First-principles data

With DFT (PBEsol), we obtain for SiSn in #69 (-0.8% biaxial strain in the (010) plane) a calculated bandgap of 0.0 eV.
With HSE06 hybrid DFT, we obtain for Mg2Cd2Hg2TeS5 in #5 (+3% uniaxial strain along [010], other dimensions held) a mean nearest-neighbour distance of 2.556 angstrom, a shortest bond length from Cd to its first coordination sphere of 2.555 angstrom and a first-shell Cd bond distance (max.) of 2.602 angstrom.
With HSE06 hybrid DFT, we obtain for InGa4P2As3 in #160 (remark: without LO-TO splitting) a highest Γ-point phonon frequency of 378 cm-1.
Measurements on unstrained Ir (Fm-3m) find a volume of 14.15 Å³/atom (diffraction). With r2SCAN meta-GGA, we obtain for fcc Ir in Fm-3m (+1.6% uniaxial strain along [110]) a V/N of 14 Å^3/atom.